Computed values

Within PBEsol, RbN3 (P4/mmm) is found to have a lattice constant a of 3.723 Å, a lattice constant c of 5.537 Å, a density of 2.759 g/cm³ and a mean distance to the nearest neighbour of 1.657 Å. Experiment gives RbN3 (tetragonal, I4/mcm) a density of 2.79 g/cm³ (298 K).
Within PET-MAD-S 1.6 (machine-learned potential), ZrHfSiO6 (P2) (external pressure of 0.5 GPa) is found to have a volume of 20.5 Å³ per atom.
Within r2SCAN, Pb2ZrTiO6 (Amm2) (-0.75% equibiaxial strain in (001)) is found to have a calculated smallest direct gap of 2.708 eV.
Within PBEsol, KLiSnN2 (P-4m2) (-0.5% biaxial strain in the (100) plane) is found to have a hole mass (harmonic mean over directions) of 1.848 m_e, an energy relative to the unstrained cell of 0.428 meV/atom and a mean in-plane stress, positive in tension of -0.622 GPa.
B2NP (P3m1) was studied in PBEsol, where its bulk modulus equals 223 GPa.
Within LDA, SnC3O8 (C2) is found to have a hole mass (harmonic mean over directions) of 2.970 m_e.
La2Ni8AlGa (P-6m2) (+6.75% shear, axes [1-100] and [0001]) was studied in PBE, where its density of states within about 0.4 eV of the Fermi level equals 0.674 states/eV per atom.
AuInSn2 (P-3m1) was studied in vdW-DF-cx, where its calculated band gap equals 0.00 eV.
Within PBEsol, Zr2Ta3N5 (R-3m) (external pressure of 20 GPa) is found to have a density of states within about 0.2 eV of the Fermi level of 0.365 states/eV per atom.
Hg2ClI (I4mm) (+3% uniaxial deformation along [110]) was studied in r2SCAN+D3(BJ), where its lattice constant a equals 4.826 Å, its lattice constant c equals 11.29 Å, its density equals 7.121 g/cm³, its mean distance to the nearest neighbour equals 2.559 Å, its shortest distance from I to its first shell of neighbours equals 2.717 Å and its longest distance from I to its first shell of neighbours equals 2.717 Å.
Within LAK, infinite-layer CaFeO2 (P4/mmm) is found to have a density of states within about 0.2 eV of the Fermi level of 0.256 states/eV per atom, a mean Fermi velocity of 4.054 10⁵ m/s, a spin polarisation near the Fermi level of -62.75 % and a largest spin moment on one atom of 3.428 μB.
full-Heusler Co2FeAl was studied in r2SCAN+rVV10, where its density of states within about 0.2 eV of the Fermi level equals 0.234 states/eV per atom, its mean Fermi velocity equals 7.040 10⁵ m/s, its spin polarisation near the Fermi level equals 55.98 % and its largest spin moment on one atom equals 2.893 μB. When CoFe0.5Al0.5 (Pm-3m) is measured, the ordered moment is 2.68 μB (film, 10 nm, for Fe, 300 K, XMCD sum rules).
Within PET-OMat-S (machine-learned potential), Ta2O5 (Pmm2) (ε = +1% along [001], all other strain components zero) is found to have an energy relative to the unstrained cell of 1.506 meV/atom and a uniaxial stress, positive in tension of 3.744 GPa.
Cu2CoSiS4 (I-42m) (-0.8% equibiaxial strain in (001)) was studied in PBEsol, where its density of states within about 0.4 eV of the Fermi level equals 0.421 states/eV per atom, its largest spin moment on one atom equals 1.856 μB and its energy relative to the unstrained cell equals 1.052 meV/atom.
Within PET-OMat-S (machine-learned potential), Zn5S2Se2Te (I-4m2) is found to have a volume of 23.3 Å³ per atom.
3R-WS2 (R3m) was studied in SCAN, where its calculated smallest direct gap equals 1.960 eV. Experiment gives it a smallest direct gap of 2.06 eV (3R, 77 K, A exciton transition energy, exciton binding not added).